compound  symmetry  system  functional  cell volume per atom [A^3/atom]  experimental value
scandium gallium aluminum nitride (ScGa₃Al₂N₆)  #115  -  r2SCAN  11.6  -
lithium aluminate  #166  -  r2SCAN  9.7  LiAlO2 (P41212): volume 10.43 Å³/atom (345 K, diffraction)
trigonal barium disilicide  -  -  PBEsol  24.4  volume 25.20 Å³/atom (diffraction)
kesterite CuAgZnSnSe₄  -  -  PBEsol  24.1  -
NaAlSe₂O₈  #12  -  r2SCAN  12.6  -
SnPtS3Te  Pm  -  vdW-DF2  25.9  -
LiN3  C2/m  -  optB86b-vdW  10.7  -
MoW3S12  P4  -  rVV10  24.8  -
chalcopyrite InGaSb₂  -  -  PBEsol  31.4  -
TaW5Ti2  I4/mmm  -  SCAN+rVV10  15.7  -
tantalum vanadium nitride (TaV₅N₃)  #8  -  r2SCAN  10.9  -
Ta-Pt-Ga compound Ta₂PtGa₃  #166  -  PBEsol  15.2  -
Ga₄BSb₅  #119  -  PET-OMat-S+D3(BJ) (machine-learned potential)  26.4  -
Au₄Se₄Br₃Cl  #1  -  r2SCAN+D3(BJ)  27.2  -
lutetium aluminum tantalum oxide (LuAlTa₂O₈)  #10  -  PBEsol  11.5  -
niobium vanadium oxide (Nb₃VO₁₀)  #6  -  r2SCAN+D3(BJ)  13.5  -
orthorhombic palladium monosilicide  -  -  optB88-vdW  15.4  volume 14.65 Å³/atom (diffraction)
AlPtCu4  F-43m  -  PBEsol  12.5  -
TiPt₂S₃Se₃  #8  (001) biaxial strain, ε = -2.25%  r2SCAN+D3(BJ)-ATM  20.4  -
MoRuSi  I4mm  -  TM  13.5  -
Ti-Zn-Al compound Ti₃ZnAl₂  #123  -  LDA  15.0  -
V-Ni compound VNi₈  #139  -  MACE-MPA-0 (machine-learned potential)  11.1  -
TeSeO₄  #26  -  r2SCAN+D3(BJ)  14.7  TeSeO4 (P1): volume 15.14 Å³/atom (diffraction)
Hg-Ga-Al compound Hg₂GaAl  #12  -  r2SCAN+SOC  20.3  -
VSCl  #12  -  rVV10  19.0  -
V-Cu compound VCu₃  #123  -  r2SCAN  11.9  -
ytterbium oxychloride  #166  -  LDA  17.2  -
Cu2SnTe3  Imm2  at 1.5 GPa  PBEsol  27.2  -
antiperovskite Mg₃NBi  -  -  LDA  16.4  -
manganese aluminum  #221  (111) biaxial strain, ε = +1%  LDA  12.1  -
Rh-Ni compound Rh₄Ni  #87  -  r2SCAN+rVV10  13.0  -
Y-Ni-Zn compound YNi₂Zn₄  #139  -  HSE06  14.8  -